rock-salt zirconium monocarbide [Fm-3m]
functional: DFT-PBE
volume: 13.1 Å³ per atom
measured: volume 12.98 Å³/atom (298 K, diffraction)

monoclinic Ni₃PtSiGe₃ [Pm], -3% biaxial strain in the (001) plane, other dimensions held
functional: SCAN
density of states within about 0.2 eV of the Fermi level: 0.284 states/eV per atom

SnSi2 [P6/mmm]
functional: DFT (r2SCAN)
formation energy: 0.59 eV per atom

MoSeS [C2/m], -2% biaxial strain in the (100) plane
functional: r²SCAN+D3(BJ)
calculated band gap: 1.06 eV
measured: MoSeS (Janus 1H monolayer, P3m1): optical gap 1.75 eV (monolayer, 77 K, photoluminescence)

trigonal Zn₂HgCd₃Te₆ [P3m1]
functional: Stillinger-Weber (force field)
shear modulus (Hill average): 19.16 GPa
Young's modulus (Hill average): 50.55 GPa
elastic constant C11: 77.96 GPa
elastic constant C12: 35.62 GPa
elastic constant C13: 30.37 GPa
elastic constant C33: 72.06 GPa

monoclinic Ge₃Si₃N₈ [Pm], at 2 GPa
functional: DFT-PBEsol
lattice constant a: 7.788 Å
lattice constant b: 2.986 Å
lattice constant c: 7.819 Å
density: 4.353 g/cm³
mean distance to the nearest neighbour: 1.757 Å
shortest distance from Ge to its first shell of neighbours: 1.807 Å

rhombohedral AlIn₃N₄ [R3m]
functional: DFT-PBEsol
remark: doubtful: the gap is so narrow that the bands may be crossed or inverted
calculated band gap: 0.09 eV

rhombohedral BiLiCl₆ [R-3]
functional: DFT-PBEsol
remark: without LO-TO splitting
highest zone-center phonon frequency: 269 cm⁻¹

ZnTiCO [R3m], +1% biaxial strain in the (10-10) plane
functional: PET-OMat-S (machine-learned potential)
lowest optical phonon at the zone centre (negative if imaginary): 133.4 cm⁻¹

trigonal ZrHf₂Se₆ [P-3m1]
functional: HSE06@PBE
calculated smallest direct gap: 2.009 eV

In2SbAsSeTe5 [Pm], +2% biaxial strain in the (001) plane, other dimensions held
functional: PBE+D3(BJ)
mean distance to the nearest neighbour: 2.915 Å
shortest distance from Te to its first shell of neighbours: 2.796 Å
longest distance from Te to its first shell of neighbours: 3.132 Å

cubic yttrium monophosphide [Fm-3m]
functional: rev-vdW-DF2
remark: without LO-TO splitting
highest zone-center phonon frequency: 248 cm⁻¹

hexagonal NbMo₂N₃ [P-6], -0.75% uniaxial strain along [0001]
functional: MACE-MPA-0 (machine-learned potential)
volume: 11.1 Å³ per atom

Mg4SSeTe2 [Cm]
functional: PET-MAD-S 1.6 (machine-learned potential)
shear modulus (Hill average): 16.06 GPa
Young's modulus (Hill average): 42.81 GPa
Poisson's ratio (Hill average): 0.333
longitudinal speed of sound in a polycrystal: 4.378 km/s
transverse speed of sound in a polycrystal: 2.193 km/s
elastic Debye temperature: 238.9 K

orthorhombic Li₅PS₄Cl₂ [Amm2], +0.75% uniaxial strain along [010]
functional: DFT (r2SCAN)
mean electron effective mass: 1.18 electron masses

orthorhombic MnBiKO₄ [Pna2₁]
functional: PBE+U
net magnetic moment: 0.43 μB per atom

orthorhombic copper silver sulfide [Cmcm]
functional: DFT-PBEsol
remark: doubtful: it relaxed to a cell whose proportions differ from the given one's by over 8%
calculated band gap: 0.77 eV
measured: AgCuS (room-temperature orthorhombic (beta), Cmc21): band gap 0.9 eV (optical diffuse reflectance)

hexagonal titanium(II) oxide [P-62m]
functional: DFT (r2SCAN)
remark: doubtful: it includes the strain energy of another functional's geometry
energy relative to the C2/m structure: -66.21 meV/atom

In2Ga3P5 [R3m]
functional: SevenNet-l3i5 (machine-learned potential)
bulk modulus: 61 GPa

rhombohedral Mg₂GeSiO₆ [R3]
functional: SevenNet-0 (machine-learned potential)
shear modulus (Hill average): 93.67 GPa
Young's modulus (Hill average): 238.7 GPa
elastic constant C11: 357.5 GPa
elastic constant C12: 140.3 GPa
elastic constant C13: 78.91 GPa
elastic constant C33: 293.7 GPa

BaNb2V2O11 [R-3m]
functional: DFT-PBEsol
remark: doubtful: it includes the strain energy of another functional's geometry
formation energy: -2.68 eV per atom

MgNiO2 [R-3m], +2.4% biaxial strain in the (0001) plane
functional: rigid-ion Morse (force field)
energy relative to the unstrained cell: 11.56 meV/atom
mean in-plane stress, positive in tension: 7.931 GPa

monoclinic BiSbTe₃ [C2/m]
functional: r²SCAN+D3(BJ)
remark: doubtful: it includes the strain energy of another functional's geometry
formation energy: -0.12 eV per atom

monoclinic GeSiO₄ [C2], -1.6% biaxial strain in the (001) plane
functional: DFT (LDA)
longest distance from Si to its first shell of neighbours: 1.628 Å
strain normal to the (001) plane: 0.469 %